DFT results

W2Mo2NbCrC6 [Cm], -3.6% biaxial strain in the (001) plane, other dimensions held
functional: LAK
density of states within about 0.4 eV of the Fermi energy: 0.294 states/eV per atom

silver copper sulfide (AgCuS) [Cmcm], -2% (001) biaxial strain
functional: r2SCAN meta-GGA
theoretical minimum vertical band gap: 0.397 eV
experiment: unstrained AgCuS (room-temperature orthorhombic (beta), Cmc21): band gap = 0.9 eV (optical diffuse reflectance)

La5As4Bi [R-3m]
functional: SevenNet-l3i5 (machine-learned potential)
bulk modulus B0: 61 GPa

K2NiF4-type C2S, at a pressure of 16 GPa
functional: DFT-LDA
CBM effective mass: 0.55 m_e

Ba3Sc4O9 [R-3]
functional: DFT (PBEsol)
CBM effective mass: 0.84 m_e

Hf2IrRhCo2Ga2 [P-4m2]
functional: DFT (PBEsol)
E_form: -0.65 eV per atom

CoPd4Ni2Cu [P4mm], +2% biaxial strain parallel to (001), zero out-of-plane strain
functional: r2SCAN meta-GGA
theoretical band-gap energy: 0.00 eV

WSi4C5 [R3m]
functional: GFN1-xTB (tight binding)
density of states within about 0.2 eV of the Fermi energy: 0.203 states/eV per atom

HfPt2Se3Te3 [P3m1]
functional: r2SCAN+D3(BJ)
bulk modulus B0: 40 GPa

CoNiPt2 [P-6m2]
functional: MACE-MPA-0 (machine-learned potential)
single-crystal elastic constant C44: 64.96 GPa
Poisson's ratio from the Hill-averaged bulk and shear moduli: 0.337
longitudinal wave speed cL in a polycrystal: 4.597 km s⁻¹
S-wave velocity of the polycrystalline material: 2.281 km s⁻¹
Debye characteristic temperature from elastic data: 318.6 K

CaAgTeF [P4/nmm], ε_[001] = +1%, uniaxial
functional: AM05
theoretical band-gap energy: 1.22 eV

LiNbPt2 [P4/mmm]
functional: WC
remark: doubtful
mean carrier speed at the Fermi energy: 5.547 10⁵ m/s

La2PdAuAg4 [P1]
functional: DFT (PBEsol)
density of states within about 0.4 eV of the Fermi energy: 0.358 states/eV per atom

AuCo2Sn2 [Pmma]
functional: DFT-LDA
remark: doubtful
volume per atom: 15.8 A^3/atom

Cu2FeAlO4 [P-3m1]
functional: rigid-ion Morse (force field)
remark: without LO-TO splitting
top zone-centre optical mode: 954 1/cm

SrMnP [P4/nmm], at a pressure of 4.5 GPa
functional: DFT-LDA
theoretical band-gap energy: 0.00 eV